Calculated properties

Na2HgBr4 (Cmmm) | DFT (r2SCAN) | lattice constant a 8.426 Å | b 11.87 Å | c 4.142 Å
YAu8Al2 (C2/m) | DFT (r2SCAN) | lattice constant a 14.05 Å | b 4.219 Å | c 7.634 Å | ρ 14.22 g cm⁻³ | mean NN distance 2.714 Å | conventional unit cell angle β 117.5 degrees
MAX-phase GaMo2C, F atom occupying a C lattice site, 1 in every 8 substituted | DFT (r2SCAN) | lattice constant a 3.051 Å | c 13.31 Å | ⟨dNN⟩ (dopant site, 6-fold coordination) 2.438 Å | volumetric strain based on volume per atom 1.360 %
YSeF (P-6m2), La substituting for Y, 1 in 8 | DFT (r2SCAN) | lattice constant a 4.002 Å | c 4.039 Å | ⟨dNN⟩ (dopant site, 3-fold coordination) 2.420 Å | volumetric strain based on volume per atom 2.224 %
orthorhombic Cd2MgO3 (Cmc21), Ag atom occupying a Cd lattice site, 1 in every 12 substituted | DFT-PBEsol | lattice constant a 10.54 Å | b 6.141 Å | c 5.340 Å | ⟨dNN⟩ (dopant site, 4-fold coordination) 2.235 Å | volumetric strain based on volume per atom -0.770 %
monoclinic TiTa2HfO8 (Cm) | DFT (r2SCAN) | lattice constant a 10.69 Å | b 3.873 Å | c 8.044 Å
NiAs-type SnIr, Sb atom occupying an Ir lattice site, 16.7% Sb doping | DFT (r2SCAN) | lattice constant a 4.209 Å | c 5.425 Å | ⟨dNN⟩ (dopant site, 8-fold coordination) 2.924 Å | volumetric strain based on volume per atom 7.210 %
tetragonal Nb2TaZr (P4/mmm), W atom occupying a Nb lattice site, 12.5% W doping | DFT (r2SCAN) | lattice constant a 3.333 Å | c 6.859 Å | ⟨dNN⟩ (dopant site, 14-fold coordination) 3.091 Å | volumetric strain based on volume per atom -1.019 %
trigonal WAlLaO6 (P312) | hybrid DFT (HSE06) | lattice constant a 5.055 Å | c 5.184 Å | ρ 6.452 g cm⁻³ | mean NN distance 1.965 Å | smallest interatomic separation 1.903 Å
cubic In2La6NO (Fm-3m), Ge atom occupying an In lattice site, 1 in every 8 substituted | DFT (r2SCAN) | lattice constant a 10.19 Å | ⟨dNN⟩ (dopant site, 12-fold coordination) 3.556 Å | volumetric strain based on volume per atom -0.865 %
GaTa2C MAX phase (P63/mmc), Si atom occupying a C lattice site, 1 in every 8 substituted | DFT (r2SCAN) | lattice constant a 3.159 Å | c 13.52 Å | ⟨dNN⟩ (dopant site, 6-fold coordination) 2.346 Å | volumetric strain based on volume per atom 3.099 %
orthorhombic ZrGe (Cmcm) | DFT (r2SCAN) | lattice constant a 3.829 Å | b 10.14 Å | c 3.868 Å | ρ 7.247 g cm⁻³ | mean NN distance 2.684 Å | smallest interatomic separation 2.633 Å
Cs2NbSeCl5 (I4mm), Te substituting for Se, 1 in 4 | DFT (r2SCAN) | lattice constant a 7.474 Å | c 10.49 Å | mean distance between the dopant and the closest atom 2.557 Å | volumetric strain based on volume per atom 1.367 %
beta-PtO2 | DFT (r2SCAN) | lattice constant a 4.512 Å | b 4.547 Å | c 3.157 Å | ρ 11.64 g cm⁻³ | mean NN distance 2.010 Å | smallest interatomic separation 2.010 Å [expt.: a = 4.484, b = 4.539, c = 3.136 Å (experimental value quoted from Range et al. 1987, on the paper's own axes); PtO2 (phase not stated): density 10200 kg/m³ (298 K)]
tetragonal Cu2Ag3 (I4/mmm), Ni atom occupying a Cu lattice site, 1 in every 10 substituted | DFT (r2SCAN) | lattice constant a 2.858 Å | c 18.25 Å | ⟨dNN⟩ (dopant site, 12-fold coordination) 2.652 Å | volumetric strain based on volume per atom -0.359 %
Ti5Ge2Si (Fmmm) | DFT (r2SCAN) | lattice constant a 9.351 Å | b 9.353 Å | c 11.58 Å
monoclinic Al3Ga4InAs8 (Pm) | DFT (r2SCAN) | lattice constant a 7.014 Å | b 4.048 Å | c 13.43 Å
rhombohedral Te4O9 (R-3), Se atom occupying a Te lattice site (6-fold site), 1 in every 8 substituted | r2SCAN+D3(BJ) | lattice constant a 9.231 Å | c 14.36 Å | ⟨dNN⟩ (dopant site, 6-fold coordination) 1.814 Å | volumetric strain based on volume per atom -2.663 %
orthorhombic AuPt3La4 (Pmm2) | DFT (r2SCAN) | lattice constant a 3.999 Å | b 4.602 Å | c 11.25 Å
rhombohedral SnGe3Si10 (R3m) | DFT (r2SCAN) | lattice constant a 3.929 Å | c 67.70 Å
tetragonal Rh3BSn (P4/mbm) | DFT (r2SCAN) | lattice constant a 5.722 Å | c 4.249 Å | ρ 10.46 g cm⁻³ | mean NN distance 2.197 Å | smallest interatomic separation 2.078 Å
Heusler Rh2CuSn (Fm-3m), Pt substituting for Rh, 1 in 16 | DFT (r2SCAN) | lattice constant a 6.162 Å | ⟨dNN⟩ (dopant site, 8-fold coordination) 2.691 Å | volumetric strain based on volume per atom 0.393 %
beta-FeSi2, Co atom occupying a Si lattice site (site 1 of 2), 1 in every 16 substituted | DFT (r2SCAN) | lattice constant a 9.796 Å | b 7.737 Å | c 7.804 Å | ⟨dNN⟩ (dopant site, 9-fold coordination) 2.425 Å | volumetric strain based on volume per atom 0.857 %
rhombohedral Pb4S2SeTe (R-3m), Bi atom occupying a Pb lattice site (next to 3 S and 3 Se), 1 in every 16 substituted | DFT (r2SCAN) | lattice constant a 4.366 Å | c 42.50 Å | ⟨dNN⟩ (dopant site, 6-fold coordination) 2.944 Å | volumetric strain based on volume per atom -0.064 %
CoPt3 (Pmmm) | DFT (r2SCAN) | lattice constant a 2.716 Å | b 3.870 Å | c 5.497 Å | ρ 18.52 g cm⁻³ | mean NN distance 2.673 Å | smallest interatomic separation 2.635 Å
monoclinic Pt4ZrS5Se5 (Cm) | r2SCAN+D3(BJ) | lattice constant a 30.83 Å | b 3.647 Å | c 5.630 Å | conventional unit cell angle β 91.26 degrees
CdInSbTe (R3m), Si substituting for Sb, 1 in 7 | DFT (r2SCAN) | lattice constant a 4.590 Å | c 22.74 Å | ⟨dNN⟩ (dopant site, 4-fold coordination) 2.584 Å | volumetric strain based on volume per atom -1.942 %
antifluorite Mg2Si, In atom occupying a Mg lattice site, 1 in every 16 substituted | DFT (r2SCAN) | lattice constant a 6.340 Å | ⟨dNN⟩ (dopant site, 4-fold coordination) 2.766 Å | volumetric strain based on volume per atom 0.565 %
hexagonal Zn6Pt4La (P-6m2), Mg atom occupying a Zn lattice site (11-fold site), 1 in every 18 substituted | DFT (r2SCAN) | lattice constant a 7.287 Å | c 4.063 Å | ⟨dNN⟩ (dopant site, 11-fold coordination) 2.829 Å | volumetric strain based on volume per atom 0.636 %
hexagonal KTe (P-62m), Rb atom occupying a K lattice site (site 1 of 2), 1 in every 18 substituted | DFT (r2SCAN) | lattice constant a 9.596 Å | c 6.539 Å | ⟨dNN⟩ (dopant site, 6-fold coordination) 3.637 Å | volumetric strain based on volume per atom 0.632 %
L21 AlFeCo2, Ge atom occupying an Al lattice site, 1 in every 8 substituted | DFT (r2SCAN) | lattice constant a 5.663 Å | ⟨dNN⟩ (dopant site, 8-fold coordination) 2.440 Å | volumetric strain based on volume per atom 0.225 %
triclinic W2La2O9, Te atom occupying a W lattice site (6-fold site), 1 in every 4 substituted | hybrid DFT (HSE06) | lattice constant a 7.041 Å | b 7.260 Å | c 7.358 Å | ⟨dNN⟩ (dopant site, 6-fold coordination) 1.929 Å | volumetric strain based on volume per atom -0.544 %